Crystal; Symmetry; System; Functional; K_0 [GPa]; experiment
AuSb2; Pa-3; at 4 GPa; PET-OMAD-S (machine-learned potential); 102; -
hexagonal close-packed osmium; -; at 6 gigapascals; DFT (PBE); 437; Os (hcp, P63/mmc) at ambient pressure: bulk modulus = 373 GPa (298 K, annealed)
VNbCB; R3m; -; DFT (PBEsol); 278; -
hcp rhenium; -; -; PET-OMAD-S (machine-learned potential); 331; bulk modulus = 365 GPa (polycrystal, 298 K)
TaWMo₂; Cmm2; -; PET-OMAD-S (machine-learned potential); 248; -
ordered WGe₀.₅Si₀.₅; P-6m2; -; DFT (PBEsol); 224; -
ruthenium diboride; Fddd; -; PET-OMAD-S (machine-learned potential); 293; RuB2 (Pmmn): bulk modulus = 281 GPa (X-ray diffraction under pressure)
B₂NAs; P-4m2; -; DFT (PBEsol); 206; -
antiperovskite Ca₃NSb; -; under uniaxial strain of +0.8% in the [001] direction; DFT (PBEsol); 61; -
CsCl-type potassium bromide; -; -; DFT (PBEsol); 18; bulk modulus = 17 GPa (CsCl structure, high-pressure phase, equation-of-state fit extrapolated to zero pressure, high-pressure X-ray diffraction)
Sr₄H₄Br₃Cl; I4mm; -; DFT (PBEsol); 39; -
ordered Ta₀.₅Nb₀.₅Ru; P4/mmm; -; PET-OMAD-S (machine-learned potential); 236; -
antifluorite potassium telluride; -; -; DFT (PBEsol); 15; -
NiAs-type palladium monotelluride; -; -; SevenNet-0 (machine-learned potential); 97; -
NbMo; P2₁/m; -; PET-OMAD-S (machine-learned potential); 201; -
MgHgSe2; P-4m2; on the lattice of MgCdSe2; PET-MAD-S 1.6 (machine-learned potential); 50; -
TiTaVAl5; P4/mmm; -; DFT (PBEsol); 131; -
NiCuAl2; P4/mmm; -; PET-OMat-S (machine-learned potential); 139; -
VW₃; Fm-3m; -; DFT (PBEsol); 297; -
titanium mononitride; -; -; PET-OMAD-S (machine-learned potential); 283; bulk modulus = 318 GPa (rock-salt)
SrAs₂O₆; P-31m; -; PET-OMAD-S (machine-learned potential); 114; -
B₂AsSb; R3m; under uniaxial strain of -0.75% in the [0001] direction; DFT (PBEsol); 121; -
ordered Sc₀.₅In₀.₅N; P4/mmm; -; DFT (PBEsol); 194; -
CaCd₂P₂; C2/m; -; DFT (PBEsol); 64; -
AlB2-type zirconium diboride; P6/mmm; -; DFT-LDA; 261; bulk modulus = 240.1 GPa (single crystal, 300 K, rectangular parallelepiped resonance)
ordered Ta₀.₅Nb₀.₅C; P-6m2; -; DFT (r2SCAN); 291; -
zircon-type LuVO4; I41/amd; -; PET-OMAD-S (machine-learned potential); 111; bulk modulus = 147 GPa (powder, high-pressure X-ray diffraction in methanol-ethanol)
NbWMo₂; Fm-3m; -; DFT (PBEsol); 269; -
HfTaC₂; P4/mmm; -; DFT (r2SCAN); 291; -
bct tin; I4/mmm; -; DFT (PBEsol); 49; bulk modulus = 56.65 GPa (body-centered tetragonal, high-pressure phase, extrapolated to zero pressure, diamond anvil XRD)
molybdenum dihydride; Fm-3m; -; DFT (r2SCAN); 219; -
TiNiSi; F-43m; -; DFT-LDA; 183; -